DFT results

Task: estimate the r²SCAN result for barium zinc oxide (Ba2ZnO3) (space group C2/c).
Answer: single-particle level of the hole polaron measured from the VBM 0.92 eV and hole self-trapping energy 0.38 eV

Q: What does r²SCAN give for lanthanum scandium silicide (La2ScSi2) (space group P4/mbm)?
A: The formation energy per atom is -0.75 eV per atom.

Q: What does r²SCAN give for a neutral V(N) center in N3 O1 Ti3 (space group I-43m) (nitrogen-rich environment)?
A: The energy of formation is 2.95 eV.

Q: What does r²SCAN give for the (210) face of calcium platinum silicide (Ca3Pt2Si2) (space group Pbcm)?
A: The electron work function is 2.94 eV.

Task: estimate the r²SCAN result for ordered Mg0.5Cd0.5GeP2 (space group I-4).
Answer: average volume per atom 22.2 A^3/atom

Task: estimate the RPBE result for the (110) face of dinickel nitride (space group P4/mmm) (slab: large).
Answer: F adsorption energy (RPBE) 0.438 eV

Task: estimate the r2SCAN+rVV10 result for calcium manganese nickel antimonide (Ca8Mn15NiSb16) (space group Cm) (remark: the magnetic order is undecided).
Answer: total magnetic moment per atom 0.14 μ_B/atom

Task: estimate the r2SCAN+rVV10 result for rubidium sodium phosphide (RbNa2P) (space group Pmmn).
Answer: formation energy per atom -0.41 eV per atom

Task: estimate the HSE06 result for tritin tetroxide (space group P21/c).
Answer: computed lowest direct bandgap 2.76 eV

Experiment gives VTe2 (C2/m) a volume of 24.47 Å³/atom (diffraction).
Task: estimate the r2SCAN+rVV10 result for 2H-VTe2 (space group P63/mmc).
Answer: average volume per atom 26.2 A^3/atom

Q: What does the study of doping limits (r2SCAN, against HSE06's band edges) give for Cd1 Cu2 S1 Se3 Si1 (space group Cm)?
A: The n-type Fermi-level pinning position below the conduction band edge is 0.77 eV, the p-type pinning energy relative to the VBM is 0.13 eV and the larger of the n-type and p-type doping limits is 0.77 eV.

Task: estimate the r²SCAN result for intermetallic VNiGa (space group P4mm).
Answer: max. atomic moment 1.40 μB, magnetization 0.00 T, Fermi-level spin polarization magnitude 0.00 % and energetic preference for ferromagnetism over the lowest-lying alternative ordering -4 meV per magnetic atom

Task: estimate the HSE06+TS (on r2SCAN+rVV10's structures) result for zirconium tritelluride (space group P21/m) (scheme: MBD-FI, parts: layers).
Answer: HSE06+TS exfoliation energy 30.13 meV/Å^2

Q: What does r2SCAN+rVV10 give for samarium zirconium sulfide (Sm2ZrS5) (space group Pnma)?
A: The average volume per atom is 20.8 A^3/atom.

Q: What does r2SCAN+rVV10 give for scandium germanide (ScGe3) (space group Cmcm)?
A: The computed E_gap is 0.00 eV.

Q: What does r2SCAN+rVV10 give for Li4Ba3Bi4 (space group Immm)?
A: The average volume per atom is 30.1 A^3/atom.

Q: What does r²SCAN give for the (100) face of copper zinc gallium telluride (CuZnGaTe3) (space group Cm) (remark: may be polar)?
A: The surface energy per unit area is 0.41 J m-2.

Task: estimate the G0W0 with spin-orbit coupling result for Ag2 Cd1 Se2 Si1 Te2 (space group C2).
Answer: computed E_gap 1.31 eV

Task: estimate the r²SCAN result for the (100) face of yttrium aluminum nitride (YAlN2) (space group Pna21).
Answer: surface energy per unit area 1.51 J m-2

Q: What does r²SCAN give for zinc manganese oxide (Zn3Mn9O16) (space group P-4m2)?
A: The formation energy per atom is -2.01 eV per atom.

Q: What does BEEF-vdW, on RPBE's structures give for the (100) surface of Hf3PbN (space group Pm-3m) (slab: large)?
A: The BEEF-vdW oxygen adsorption energy E_ads is -3.70 eV.

Task: estimate the r2SCAN+rVV10 result for hafnium aluminum nitride (Hf3AlN) (space group Cmcm).
Answer: computed E_gap 0.00 eV

Q: What does r2SCAN+rVV10 give for HgSbAs (space group R3m)?
A: The density ρ is 7.63 g/cm^3, the energy relative to competing phases is 72 meV atom⁻¹, the cohesive energy per atom is 2.12 eV per atom and the DOS at the Fermi level is 0.17 per eV per atom.

Task: estimate the r²SCAN result for intermetallic Ti2NbCo3 (space group Imma).
Answer: formation energy per atom -0.30 eV per atom